DFT results

wurtzite Si0.5Ge0.5 (P63mc, hexagonal) was studied in DFT-LDA, where its calculated VBM–CBM gap equals 0.35 eV. In experiments on Si0.5Ge0.5 (alloy, amorphous), the optical gap is 1.45 eV (film, hydrogenated a-Si,Ge:H, about 50 at.% Ge, glow discharge, Tauc plot). Within hybrid DFT (HSE06), MgPo (F-43m) is found to have a calculated VBM–CBM gap of 1.84 eV. Within PET-OMat-S (machine-learned potential), CsRbPdH2 (R3m, rhombohedral) is found to have an atomic volume of 31.8 Å3/atom. Within DFT (r2SCAN), B2AsP (P-4m2) (1 + 1 superlattice) is found to have an atomic volume of 12.6 Å3/atom. Within hybrid DFT (HSE06), ordered Sn0.125Ge0.125Si0.75 (Pm, monoclinic) (remark: doubtful: it includes the strain energy of another functional's geometry) is found to have a formation energy referenced to the Pmm2 phases of GeSi3 and SnSi3 of 11.00 meV per atom. Y3PdAg2 (P4/mmm, tetragonal) (pressure: 1 GPa) was studied in DFT (r2SCAN), where its a equals 3.551 Å, its length of lattice vector c equals 10.81 Å, its density equals 7.175 g/cm3, its mean nearest-neighbour distance equals 3.072 Å, its minimum first-shell distance around Y equals 3.035 Å and its maximum first-shell bond length around yttrium equals 3.700 Å. ordered Mg0.25Zn0.75S (P-43m, cubic) ((001) biaxial strain, ε∥ = -4.5%, ε⊥ = 0) was studied in evGW0@PBEsol, where its calculated Eg (direct) equals 4.114 eV. As measured, Mg0.25Zn0.75S (alloy, P63mc) has a band gap of 3.95 eV (film, 300 K, optical transmission). Within PBE0, ordered YSc0.5In0.5N2 (Cmmm, orthorhombic) ((001) biaxial strain, ε = +1.2%) is found to have a calculated VBM–CBM gap of 2.54 eV. Within rVV10, Pd3SeS5 (P3m1, trigonal) (remark: without LO-TO splitting) is found to have a highest phonon wavenumber at q = 0 (without LO–TO splitting) of 299 cm^-1. Within DFT (r2SCAN), MgAg2SnSe3Te (Cm, monoclinic) is found to have an atomic volume of 28.9 Å3/atom. V5Cu (Cmmm, orthorhombic) was studied in r2SCAN+D3(BJ)-ATM, where its near-Fermi-level density of states (DOS, window half-width ≈ 0.2 eV) equals 0.985 states/eV per atom. In3Ga3Sb2As3P (Cm, monoclinic) was studied in r2SCAN+D3(BJ)-ATM, where its formation energy referenced to the Cm phases of In3Ga3Sb2P4 and In3Ga3Sb2As4 equals 4.742 meV per atom.